First-principles data

Compound; Space group; Case; experimental value; Method; Remark; Result
CaLaPd2As2; P-3m1; +2.4% uniaxial strain along [11-20]; -; DFT-HSE06; doubtful; energy relative to the unstrained cell 4.155 meV/atom
β-Ge3N4; P63/m; at 5 GPa; Ge3N4 (Fd-3m) at ambient pressure: refractive index = 2.4 (Brillouin scattering combined with laser ultrasonics); DFT (LDA); -; "mean electronic relative permittivity 4.886; long-wavelength refractive index (mean over directions) 2.211; birefringence (extraordinary less ordinary index) 0.029"
Mo₃Ru; P4/mmm; on the lattice of Ta3Ru; unstrained Mo3Ru (A15, Pm-3n): band gap = 0 eV (a metal, no gap); DFT-PBEsol; -; computed band gap 0.00 eV
InGa₂P₃; P6₃mc; -; -; DFT-PBEsol; -; energy of formation -0.30 eV per atom
Cs₂CaH₄; I4/mmm; -; -; DFT-PBEsol; -; static permittivity 8.7
LaScCu₂O₂Te₂; P4mm; -; -; DFT-HSE06; -; "density 6.612 g/cm³; mean distance to the nearest neighbour 2.429 Å; lattice constant a 3.985 Å; lattice constant c 9.461 Å; mean distance from the Sc site to its 4 nearest neighbours 2.153 Å"
Ta4C3Si; Pmm2; on the lattice of Mo4C3Si; -; rev-vdW-DF2; -; density of states within about 0.2 eV of the Fermi level 0.638 states/eV per atom
CaSe; R3m; -; CaSe (phase not stated): smallest direct gap = 4.9 eV (2 K, at X); evGW0@r²SCAN; -; computed smallest direct gap 4.742 eV
NbPt₂Se₃Te₃; P3m1; -; -; rVV10; -; volume 24.9 Å³ per atom
TaB₂; I4₁/amd; -; -; vdW-DF3-opt2; -; density of states within about 0.2 eV of the Fermi level 0.305 states/eV per atom
Cs₂RbKI₄; Cmmm; -; -; r²SCAN+D4; doubtful; hole mass (harmonic mean over directions) 1.192 m_e
BaLaNO; R3m; +1.5% biaxial strain in the (10-10) plane; -; DFT-HSE06; -; "computed smallest direct gap 2.127 eV; energy relative to the unstrained cell 3.130 meV/atom; mean in-plane stress, positive in tension 1.782 GPa"
Au₄Ag; C2/m; -; -; DFT-PBEsol; -; volume 16.9 Å³ per atom
InGaSb₂; R3m; -; -; DFT-r2SCAN; -; density of states within about 0.2 eV of the Fermi level 0.021 states/eV per atom
K₂TeO₄; I4/mmm; -; -; DFT-PBEsol; -; mean electron mass 0.64 electron masses
LiCaAs; P-6m2; -; -; DFT-PBEsol; without LO-TO splitting; top optical phonon 458 cm⁻¹